Calculations on orthorhombic ZnSiN2 (Pna21) with GW (G0W0@r2SCAN) yield a computed band-gap energy of 5.23 eV.
Calculations on SnPtSe (Pbca) with HSE yield a computed band-gap energy of 0.49 eV.
Calculations on W3TiN4 (Pm-3m) with r²SCAN yield a computed band-gap energy of 0.00 eV.
With HSE, we obtain for Al2CuAsSe2 (I-4m2) a computed band-gap energy of 1.83 eV.
Calculations on GaRu2Ge (Fm-3m) with r2SCAN+rVV10 yield a computed band-gap energy of 0.00 eV.
Calculations on Sc3BiSe6 (R-3) with HSE yield a computed band-gap energy of 1.67 eV.
Calculations on InGaSe3 (Cc) with DD-r2SCANH with spin-orbit coupling yield a computed band-gap energy of 2.00 eV.
With HSE, we obtain for HfSr2O4 (Pbca) a computed band-gap energy of 5.67 eV.
Calculations on chalcopyrite SnZnN2 with HSE yield a computed band-gap energy of 1.20 eV.
As measured, MoZnO4 (P2/c) has a band gap of 3.22 eV (wolframite). With HSE, we obtain for monoclinic MoZnO4 a computed band-gap energy of 3.56 eV.
Calculations on SnPtS4 (R-3m) with r2SCAN+rVV10 yield a computed band-gap energy of 1.23 eV.
Experiment gives Al0.5Ga1.5O3 (alloy, monoclinic beta, C2/m) a band gap of 5.15 eV (film, XPS energy loss onset). With HSE, we obtain for Ga3AlO6 (R3) a computed band-gap energy of 5.21 eV.